We ran r2SCAN+rVV10 on Sn5CdS6 (Pm) (-1.5% biaxial strain in the (010) plane) and found that its hole mass (harmonic mean over directions) is 0.278 m_e, its energy relative to the unstrained cell is 2.123 meV/atom and its mean in-plane stress, positive in tension is -0.996 GPa.

We ran DFT-PBEsol on ScAl5N6 (C2/m) and found that its static permittivity is 23.6.

When Se2MoO9 (Cmmm) (at 9 GPa) is calculated with DFT-r2SCAN, the density of states within about 0.4 eV of the Fermi level is 0.116 states/eV per atom.

When Al2NiCo (Cmcm) (-1% biaxial strain in the (001) plane) is calculated with DFT-PBE, the density of states within about 0.2 eV of the Fermi level is 0.676 states/eV per atom, the spin polarisation near the Fermi level is -7.55 %, the largest spin moment on one atom is 0.221 μB, the energy relative to the unstrained cell is 2.654 meV/atom and the mean in-plane stress, positive in tension is -3.503 GPa.

When Sn2S3Se (P3m1) is calculated with MACE-MPA-0+D3(BJ) (machine-learned potential), the energy of formation is -0.51 eV per atom.

When Nb4CN3 (P3m1) (-0.75% biaxial strain in the (0001) plane) is calculated with DFT-r2SCAN, the volume is 13.5 Å³ per atom.

We ran revPBE on elpasolite Rb2NaYF6 (Fm-3m) (remark: doubtful) and found that its hole mass (harmonic mean over directions) is 5.158 m_e.

We ran DFT-PBEsol on Nb5TaTiN7 (Cm) and found that its lattice constant a is 13.38 Å, its lattice constant b is 3.060 Å, its lattice constant c is 7.629 Å, its density is 9.079 g/cm³, its mean distance to the nearest neighbour is 2.146 Å and its β of the conventional cell is 112.0 °.

When A15 niobium-tin (at 3 GPa) is calculated with DFT-r2SCAN, the density of states within about 0.2 eV of the Fermi level is 1.375 states/eV per atom.

When MnTe (manganese telluride) (P63/mmc) (-1% biaxial strain in the (0001) plane) is calculated with AM05, the mean Fermi velocity is 3.229 10⁵ m/s, the largest spin moment on one atom is 3.676 μB, the energy relative to the unstrained cell is 1.157 meV/atom and the mean in-plane stress, positive in tension is -0.743 GPa. Experimentally, MnTe (P63/mmc) has an ordered moment of 4.62 μB (for Mn, at 2 K, by neutron diffraction, on a single crystal).

When Mg2TeS (P-4m2) is calculated with PBE0, the theoretical band gap is 3.14 eV.

When InPO4 (indium phosphate) (P3121) is calculated with DFT (LDA), the theoretical band gap is 3.08 eV. Experiment gives InPO4 (orthorhombic, Cmcm) a band gap of 4.5 eV.